Simulation summary

Compound, Symmetry, Case, Functional, Calculated band gap [eV], experiment
TeO3, R-3c, -1.6% uniaxial strain along [0001], GW (G0W0@HSE06), 4.03, unstrained TeO3 (R-3c): band gap 3.1 eV (reanalysis of a published diffuse reflectance spectrum)
Au2CdGeS3Se, Cm, -, LC-ωPBE, 5.81, -
CsRb4AgO2Te, P4/mmm, -, GAM, 0.99, -
NbRh2Zn, I4/mmm, -, WC, 0.00, -
InGaAsSb, Pmm2, -, rev-vdW-DF2, 0.00, -
Al2SSe2, Cc, lattice parameters set to Ga2SSe2 values, HSE06, 3.67, -
WMo2S4Te2, Cm, -, HSE06+D3(BJ), 1.21, -
PbClI, P3m1, -, LDA, 2.34, -